Calculated properties

Compound  Space group  System  Method  Result  experiment
SnZnLi$_{2}$S$_{4}$  No. 82  -  HSE  calculated band gap E$_{g}$ 3.35 eV  SnZnLi2S4 (Pc): band gap 2.87 eV (powder, diffuse reflectance)
H2Se4O9  P-1  -  the Bethe-Salpeter equation (on r2SCAN's bands)  lowest singlet exciton binding energy from the Bethe–Salpeter equation 1.381 eV; energy of the first bright exciton relative to the lowest singlet exciton 13 meV; E(first non-dark singlet) − E(S$_{1}$) 13 meV; first bright exciton's total oscillator strength 1.46 per nm³; oscillator strength of the first bright exciton along its strongest polarization direction 4.4 per nm³; exciton singlet–triplet splitting 649.7 meV  -
ZrNb13N  P4/nmm  -  r²SCAN  formation energy from the elements -0.25 eV atom⁻¹  -
Pd$_{2}$Rh$_{2}$Ba$_{5}$Ge$_{4}$H$_{5}$F  No. 119  -  r²SCAN  ω$_{p}$,mid/ω$_{p}$,min 10.7  -
Zn2AsCl  I-42d  -  r2SCAN+rVV10  K$_{0}$ 45 GPa  -
Ti$_{2}$In$_{3}$ScSe$_{10}$  No. 12  -  r2SCAN+rVV10  ρ$_{calc}$ 5.43 g cm⁻³; formation energy with respect to competing phases 81 meV per atom; atomisation energy per atom 4.10 eV atom⁻¹  -
TaNiB2  Pnma  -  r²SCAN  volume per atom 9.5 Å³/atom  volume 9.58 Å³/atom (diffraction)
CaLi$_{2}$O$_{2}$  No. 164  -  r²SCAN  rigidity modulus 75 GPa; Young modulus 180 GPa  -
TaCoSi  F-43m  temperature: 300, bands: hse06, carriers: holes, doping: 19  strained cells' levels (r2SCAN, without spin-orbit coupling)  hole deformation potential 2.1 eV  -
Ta$_{2}$Ti$_{3}$MgN$_{6}$  No. 12  -  GGA-PBEsol  net magnetic moment μ 0.00 μB per atom  -
Al$_{2}$BeGeN$_{4}$  No. 31  -  HSE  calculated band gap E$_{g}$ 5.27 eV  -
zinc metasilicate (ZnSiO$_{3}$)  No. 62  -  PBE0  net magnetic moment μ 0.00 μB per atom  -